Computed values

PdCs₂Br₂Cl₃ (I4/mmm, tetragonal) was studied in HSEsol, where its formation energy from the elements equals -1.36 eV/atom.
Within DFT (PBE), Tl4SiS4 (P-421c) is found to have a net magnetic moment μ of 0.00 μB per atom.
Within r2SCAN meta-GGA, FrNiO (Cmcm) is found to have a formation energy from the elements of -0.99 eV/atom.
CdAgKTe₂ (I4̄m2, tetragonal) was studied in r2SCAN meta-GGA, where its cell volume per atom equals 31.6 A^3/atom.
Mo₃RbSe₃ (P6₃/m, hexagonal) was studied in r2SCAN meta-GGA, where its computed E_g^dir equals 0.08 eV.
Within r²SCAN+rVV10, CuFeSe2 (Pna21) is found to have a formation energy from the elements of -0.33 eV/atom.
Within r²SCAN+rVV10, RuRhF₆ (R3̄, rhombohedral) is found to have a cell volume per atom of 11.7 A^3/atom.
Within DFT (PBE), NiCsI₃ (P6₃/mmc, hexagonal) is found to have a max. atomic moment of 1.26 μ_B, a saturation magnetisation μ_0M_s of 0.00 T and a FM stabilisation energy against the most favourable competing order of -14 meV per magnetic atom.
Cr2IrB2 (Cmmm) (no spin) was studied in r2SCAN meta-GGA, where its volumetric mass density equals 11.15 g/cm³, its crystal binding energy relative to isolated atoms equals 5.58 eV/atom and its DOS at the Fermi level equals 0.75 per eV per atom.
KWF7 (R3m) was studied in DFT (PBE), where its formation energy from the elements equals -2.75 eV/atom.
Within r2SCAN meta-GGA, Mo₁₃Ba₄O₁₄N₇ (P4/mmm, tetragonal) (nonmagnetic calculation) is found to have a volumetric mass density of 7.49 g/cm³, a crystal binding energy relative to isolated atoms of 5.80 eV/atom and a DOS at the Fermi level of 0.394 per eV per atom.
Within HSEsol, CaAs (P-62m) is found to have a formation energy from the elements of -1.23 eV/atom.
Within r2SCAN meta-GGA, CuKS₂ (Cmcm, orthorhombic) (nonmagnetic calculation) is found to have a cell volume per atom of 27.9 A^3/atom.
Ag₂HfB₂O₆ (C2/m, monoclinic) was studied in r²SCAN+rVV10, where its cell volume per atom equals 11.7 A^3/atom.
Within r²SCAN+rVV10, Bi₂Te₃ (P3̄m1, trigonal) is found to have a cell volume per atom of 35.7 A^3/atom. As measured, Bi2Te3 (R-3m) has a volume of 33.87 Å³/atom (diffraction).
LiMnVI6 (P312) was studied in r²SCAN+U+rVV10, where its volumetric mass density equals 4.88 g/cm³ and its E_hull (compound itself excluded from the hull) equals 2 meV atom⁻¹.